Simulation summary

| Formula | Symmetry | experiment | Method | Formation energy [eV/atom] |
|---|---|---|---|---|
| CdMnSnO4 | Imma | - | r2SCAN+U | -1.8 |
| Mg2Fe3Al | R-3m | - | r²SCAN | 0.0 |
| LiNb2Ru3 | P-3m1 | - | r²SCAN | -0.3 |
| ordered RuSe0.5S1.5 | P2_1 | - | r2SCAN+rVV10 | -0.7 |
| MgHgTe2 | R3m | - | r²SCAN | -0.6 |
| CuMg2V2O8 | P-1 | - | r2SCAN+U | -2.4 |
| Pd3Al2 | I4/mmm | - | r²SCAN | -0.8 |
| RbMoSbO6 | Ima2 | - | r²SCAN | -2.0 |
| AgIn3As2Te2 | P-4m2 | - | r²SCAN | -0.4 |
| LaMg2Bi2 | P-3m1 | - | optB86b-vdW | -0.5 |
| CsCl-type LaZn | Pm-3m | formation enthalpy = -60 kJ/mol (give or take 0.053, at 298 K, by solution calorimetry in tin) | r2SCAN+rVV10 | -0.3 |
| Cu3Si2 | R-3m | - | r²SCAN | 0.1 |
| CuHg2AlSe4 | I-4 | - | r²SCAN | -0.5 |
| WGeAs | C2/m | - | GGA-PBEsol | -0.1 |
| ZrPd6Zn | P4/mmm | - | r²SCAN | -0.6 |
| Hf2CdC | Cmcm | - | r²SCAN | -0.7 |